First-principles data

formula	symmetry	system	theory	remark	μ_spin(Fe) [μB]	measured
BaFeF4	Cmc21	-	PBE+U	-	3.40	ordered moment = 4.2 μB (for Fe)
orthoferrite TmFeO3	-	-	r2SCANh	4f moments left out	3.92	-
pyrite iron(II) disulfide	Pa-3, No. 205	-	r2SCANh	-	0.00	-
D03 Fe3Ga	-	-	r2SCAN0	-	3.34	ordered moment = 1.7 μB (for Fe)
orthorhombic YFeO3	Pnma	on the r2SCAN+U structure	r2SCAN with its own U and V	-	4.00	-
orthorhombic iron diselenide	-	-	BLYP	-	0.00	-
orthorhombic holmium orthoferrite	Pnma, No. 62	-	HSE06	4f moments left out	3.98	ordered moment = 4.6 μB (for Fe, neutron diffraction)
θ-Fe4Al13	-	-	r2SCAN+D3	-	1.24	-
triclinic iron pyroborate	P-1, No. 2	-	PBE+U	-	3.40	-
CuFeSe2	P-42m	-	rev-vdW-DF2	-	2.66	-
tetragonal iron(II) telluride	-	-	r2SCAN+rVV10	-	3.06	ordered moment = 2.3 μB (for Fe, approximate)
marcasite iron ditelluride	Pnnm, No. 58	-	MS2	-	0.00	-
CaFe4Sb12 skutterudite	-	-	HSE06+D3	-	1.81	-
tetragonal copper iron sulfide	I-42d, No. 122	-	r2SCAN+D4	-	3.34	ordered moment = 3.85 μB (for Fe)
beta-iron monoboride	-	-	LAK	-	2.79	ordered moment = 1.1 μB (for Fe, 4 K, magnetisation)
cubanite (CuFe2S3)	Pnma	-	r2SCAN	-	3.25	ordered moment = 3.2 μB (for Fe, roughly)